Computed values

- 211 MAX phase AlCTi2, -2% biaxial strain in the (0001) plane: DFT-PBEsol ρ(300 K) 11.2 μΩ·cm; vs lab value: unstrained AlCTi2 (P63/mmc): resistivity = 22.7 μΩ cm (ceramic)
- cubic Rb2S, -0.8% biaxial strain in the (001) plane: PBE+D3(BJ) strain energy 0.581 meV atom⁻¹, avg. in-plane stress (+ = tension) -0.275 GPa
- W-Ru-Ag compound WRu2Ag [Fm-3m]: DFT-PBE heat of formation 0.37 eV per atom
- rutile IrO2, at 3 GPa: RPBE average volume per atom 10.9 Å³ per atom; vs lab value: IrO2 (P42/mnm) at ambient pressure: volume = 10.68 Å³/atom (diffraction)
- Ti-Nb-Mo-Al compound TiNbMoAl [F-43m]: DFT-PBE average volume per atom 16.5 Å³ per atom
- WVN2 (tungsten vanadium nitride) [P-6m2]: DFT-r2SCAN bulk modulus 369 GPa
- CMoSiW [P3m1]: DFT-PBEsol ρ(300 K) 20.3 μΩ·cm
- GeNNaO [R3m]: MACE-MPA-0 (machine-learned potential) bulk modulus 20 GPa
- N2SiZn [R-3m]: PBEsol on HSE06 bands+SOC (remark: doubtful) spherically averaged electron mobility μ_n (300 K) 141.1 cm²/(V s), electron mobility (⊥ c, 300 K) 136.6 cm²/(V s), electron mobility along the c axis at 300 K 149.9 cm²/(V s), electron mobility μ_e in the loading direction at T = 300 K 136.6 cm²/(V s), average electron mobility perpendicular to the stress at 300 K 143.3 cm²/(V s)
- InI (indium iodide) [P6_3/mmc], on the lattice of LaI: DFT-PBEsol C13 25.01 GPa, C33 80.09 GPa, C44 21.47 GPa, ν_VRH 0.306, aggregate compressional wave velocity V_P 2.749 km s⁻¹, polycrystalline transverse sound velocity 1.452 km s⁻¹
- BaMg2As2 (barium magnesium arsenide) [P-3m1], on the lattice of BaMg2Sb2: DFT-PBE CBM effective mass 0.09 m_e
- magnesite (CMgO3): rev-vdW-DF2 computed smallest direct gap 5.513 eV
- rock-salt KCl [Fm-3m]: PBE0@PBE computed bandgap 7.37 eV; vs lab value: optical gap = 7.8 eV (lowest absorption peak)
- Mg2SiO4 [Fd-3m], at 7.5 GPa: rigid-ion Morse (force field) average volume per atom 9.3 Å³ per atom; vs lab value: Mg2SiO4 (Fd-3m) at ambient pressure: volume = 9.36 Å³/atom (diffraction)
- Hg3STe2 [I-4m2]: PET-OMAD-S (machine-learned potential) bulk modulus 45 GPa
- BaTiF6 (barium titanium fluoride) [R-3m]: DFT-PBEsol bulk modulus 58 GPa
- L12 Pt3Sn [Pm-3m], at 12 GPa: optB88-vdW DOS within ~0.2 eV of E_F 0.313 states/eV per atom, Fermi-surface average of v_F 3.100 10⁵ m/s
- SiSn [P6_3mc], +0.75% biaxial strain in the (0001) plane: AM05 (remark: doubtful: the gap is so narrow that the bands may be crossed or inverted) computed bandgap 0.04 eV
- Al3BN2P2 [P-4m2], +2.4% uniaxial strain along [001], other dimensions held: DFT-HSE06 computed bandgap 0.98 eV
- ScAlN2 [R3m], -1.6% uniaxial strain along [1-100]: LAK (remark: doubtful: the k-points may have missed a band edge, or a crossing of bands) CBM effective mass 1.61 m_e
- BrO3Rb [R3m]: DFT-PBEsol Hill shear modulus 13.31 GPa, VRH-averaged elastic modulus E 32.68 GPa, C11 44.54 GPa, C12 12.87 GPa, C13 11.95 GPa
- cubic CdTe: HSE06+D3(BJ) computed bandgap 1.57 eV; vs lab value: band gap = 1.5 eV (sphalerite, at Γ)
- K [Im-3m], -0.8% biaxial strain in the (110) plane: PBE+D3(BJ) average volume per atom 68.1 Å³ per atom; vs lab value: unstrained K (Im-3m): volume = 75.62 Å³/atom (diffraction)
- β-CdH2O2: PET-OMAD-S+D3(BJ) (machine-learned potential) average volume per atom 9.4 Å³ per atom; vs lab value: CdH2O2 (Cm): volume = 9.85 Å³/atom (diffraction)